Computed values

CdK₄P₂ in R3̄m, No. 166 by r²SCAN+rVV10 => density 2.22 g/cm^3, ΔE vs. competing phases -46 meV per atom, cohesive energy Ec 2.19 eV per atom
LuCuSe2 in P3m1 by r²SCAN+D4 => calculated VBM–CBM gap 1.4 eV
Sr2MnGaO5 in Cmc21 by r2SCAN => cell volume per atom 13 Å3/atom; vs experiment: Sr2MnGaO5 (Ima2): volume 13.46 Å³/atom (diffraction)
Hg₂As₂PI in C2/c, No. 15 by HSE06 => calculated VBM–CBM gap 1.5 eV
RbAs3O4Cl2 in P1 by r²SCANh => calculated direct band gap 4.79 eV, density 3.31 g/cm^3, ΔE vs. competing phases 40 meV per atom
PbS₂O₇ in C2/c, No. 15 by PBE => calculated VBM–CBM gap 4.6 eV
Ni₂SbF₆ in P3̄1m, No. 162 by r²SCAN+rVV10 => density 4.91 g/cm^3, ΔE vs. competing phases 269 meV per atom, cohesive energy Ec 3.99 eV per atom, density of states at the Fermi energy 0.31 per eV per atom
Zn₃Na₂KSb₃ in P6̄m2, No. 187 by HSEsol => calculated direct band gap 1.07 eV, density 4.22 g/cm^3, ΔE vs. competing phases 46 meV per atom
MnHfSb in Pnma, No. 62 by r2SCAN => heat of formation -0.4 eV per atom
Mn₃K₂S₄ in P2/c, No. 13, transition: Néel by r²SCAN+rVV10 fit to orders => Curie–Weiss temperature ΘCW from exchange parameters fitted to magnetic orderings -2128 K
Nd₂CaTe₄ in R3̄m, No. 166 by PBE (remark: 4f levels left out) => calculated direct band gap 1.82 eV
KCuO2 in Cmcm by r²SCAN+rVV10 => density 3.33 g/cm^3, ΔE vs. competing phases -66 meV per atom, cohesive energy Ec 3.87 eV per atom
Cu₃Ca₂O₄Cl₂ in I4/mmm, No. 139 by r2SCAN => heat of formation -1.7 eV per atom
PBr₅ in P6₃/mmc, No. 194 by HSE06 => calculated VBM–CBM gap 1.1 eV
NbLa₂TlO₆ in C2/m, No. 12 by HSE06 => cell volume per atom 16 Å3/atom
VFeO₃ in R3̄, No. 148 by r²SCAN+rVV10 => largest atomic magnetic moment 3.68 μB, magnetisation μ0M 0.71 T, magnitude of the spin polarization at the Fermi level 100 %, E(lowest non-FM order) − E(FM) -220 meV per magnetic atom; vs experiment: VFeO3 (phase not stated): saturation moment per atom 0.03 μB (4.2 K, at 11 kG, weak net moment, vibrating coil magnetometer)
Ta3Os5 in P4/mmm by PBE => density 19.72 g/cm^3, cohesive energy Ec 8.40 eV per atom, density of states at the Fermi energy 1.15 per eV per atom
La2Co2As in R-3m by PBE => heat of formation -0.6 eV per atom
MoO₃ in Pm, No. 6, orbitals: Mo O by r²SCAN+rVV10 => relative contribution of molybdenum s orbitals to the Fermi-level density of states of an unsupported layer 0.0 %, Mo d contribution to the monolayer DOS at the Fermi level 36 %, relative contribution of oxygen s orbitals to the Fermi-level density of states of an unsupported layer 0.0 %, monolayer O(p) PDOS fraction at EF 63 %
Ca₅B₃CN₅ in I4mm, No. 107 by r²SCAN+rVV10 => heat of formation -1.2 eV per atom
AuCs₂I in R3̄m, No. 166 by HSE06 => magnetic moment 0.0 μ_B/atom
MoNaCs₂F₆ in Fm3̄m, No. 225 by r²SCAN+U (remark: the magnetic order is undecided) => magnetic moment 0.3 μ_B/atom
MnS₂O₇ in C2, No. 5 by r²SCAN+rVV10 => heat of formation -1.6 eV per atom
MoWTe₄ in P6̄m2, No. 187 by r²SCAN+rVV10 (remark: the crystal is unstable) => negative of the reaction energy for O₂ uptake 6.25 eV per molecule
RhH₃ in R3̄c, No. 167, ISPIN = 1 by r2SCAN => heat of formation 0.1 eV per atom
LuO₂H in P2₁/m, No. 11 by HSE06 => calculated direct band gap 5.58 eV, density 8.25 g/cm^3
TaNaO₃ in R3̄, No. 148 by r2SCAN => heat of formation -2.9 eV per atom; vs experiment: TaNaO3 (orthorhombic perovskite, Pnma): formation enthalpy -1378 kJ/mol (powder, 298 K, oxide melt solution calorimetry with thermochemical cycle)
LiKSb₂O₆ in P3̄1m, No. 162 by an optimally tuned hybrid (PBE-based, with a spin-orbit correction) => offset of the lowest direct gap above the band gap, calculated with the optimally tuned hybrid 0.27 eV
Lu2WO6 in C2/c by HSE06 => magnetic moment 0.0 μ_B/atom
Mn₃La₄O₁₂ in I4/m, No. 87 by PBE => largest atomic magnetic moment 2.24 μB
IF₃ in Pnma, No. 62 by r²SCAN+D4 => density 4.54 g/cm^3, ΔE vs. competing phases 105 meV per atom
VFe₂O₅ in C2/c, No. 15, transition: Néel by r²SCAN+U fit to orders, mean field => Néel temperature in the mean-field approximation from a fit to the energies of magnetic configurations 424 K